Crystal & Space group & Case & experiment & Functional & Remark & Calculated minimum direct energy gap [eV] \\
\hline
hexagonal Na$_{3}$Sb & - & pressurized to 2 GPa & Na3Sb (hexagonal, Na3As type, P63/mmc): band gap 1.1 eV (n-type) & HSE06@PBE & - & 1.280 \\
BAl$_{3}$As$_{4}$ & P-4m2, No. 115 & - & - & HSE06@PBE & - & 1.603 \\
In2GaAlO6 & P-6m2 & +1.6% uniaxial strain along [0001], other dimensions held & - & PBEsol+D3(BJ) & - & 1.639 \\
tetragonal PbTiO$_{3}$ & - & -1.2% (100) biaxial strain & - & LDA & - & 2.721 \\
In$_{2}$AlSb$_{3}$ & P3m1, No. 156 & - & - & PBE0 & - & 1.760 \\
YAlBN$_{3}$ & Cmcm, No. 63 & - & - & r2SCAN+rVV10 & - & 1.944 \\
Y$_{2}$HfSiO$_{7}$ & Cm, No. 8 & lattice fixed to that of Y$_{2}$HfTiO$_{7}$ & - & r2SCAN & - & 5.093 \\
cubic SrTiO$_{3}$ & - & (110) plane strained biaxially by -3.6%, remaining dimensions unchanged & unstrained SrTiO3 (cubic perovskite, Pm-3m): smallest direct gap 3.77 eV (single crystal, 300 K, spectroscopic ellipsometry) & GW (G0W0 from PBE) & - & 3.562 \\
Bi$_{2}$Te$_{3}$ & - & 2D sheet & - & PBE & - & 1.240 \\
Mg6S5Se & P3m1 & +2% biaxial strain in the (10-10) plane, other dimensions held & - & PBE0@PBE & - & 4.190 \\
B1 MgO & - & uniaxial [111] strain of -1.6% & unstrained MgO (rock salt, Fm-3m): band gap 7.83 eV & PBE0@PBE & - & 7.598 \\
vacancy-ordered double perovskite Cs$_{2}$ZrCl$_{6}$ & - & - & Cs2ZrCl6 (Fm-3m): optical gap 4.77 eV (nanostructure, UV-visible absorption onset) & HSE06 & - & 5.092 \\
ordered CuAl$_{0.5}$Ga$_{0.5}$O$_{2}$ & P-3m1, No. 164 & - & - & WC & - & 1.877 \\
Be$_{2}$YN$_{2}$Cl & P-6m2, No. 187 & -0.8% (0001) biaxial strain & - & HSE06@PBE & - & 2.880 \\
cubic K$_{3}$Sb & - & pressurized to 3 GPa & K3Sb (cubic, Fm-3m): band gap 1.4 eV (p-type) & HSE06@PBE & - & 2.548 \\
rock-salt CaS & Fm-3m, No. 225 & +1.5% (001) biaxial strain & unstrained CaS (Fm-3m): smallest direct gap 5.3 eV & PBE0 & - & 5.058 \\
ordered In$_{0.5}$Al$_{0.5}$N & P3m1, No. 156 & - & In0.5Al0.5N (alloy, wurtzite, P63mc): optical gap 2.56 eV (film, sputtered on sapphire, degenerate n-type 10^20-10^21 cm-3, Burstein-Moss shifted) & GLLB-SC & - & 1.493 \\
Ruddlesden-Popper Sr2TiO4 & I4/mmm & +1% biaxial strain in the (110) plane & - & PW91 & - & 2.146 \\
BaPbSn$_{2}$O$_{6}$ & I-42m, No. 121 & +3% (001) biaxial strain & - & HSE06@PBE & - & 2.115 \\
ordered Ga$_{0.5}$In$_{0.5}$As$_{0.25}$Sb$_{0.75}$ & Pm, No. 6 & -3% (100) biaxial strain & - & r2SCAN & doubtful: the gap is so narrow that the bands may be crossed or inverted & 0.058 \\
Be2SeS & P-4m2 & - & - & PBE+D3(BJ) & - & 2.752 \\
Ga$_{2}$InN$_{3}$ & R3, No. 146 & uniaxial [0001] strain of -0.8% & - & HSE06@PBE & - & 1.975 \\
Ge$_{2}$N$_{2}$O & Cmc2$_{1}$, No. 36 & +1.5% (001) biaxial strain & - & PBE0 & - & 4.604 \\
Lu$_{2}$O$_{3}$ & R-3c, No. 167 & - & Lu2O3 (Ia-3): band gap 5.5 eV & HSE06@PBE & - & 6.180 \\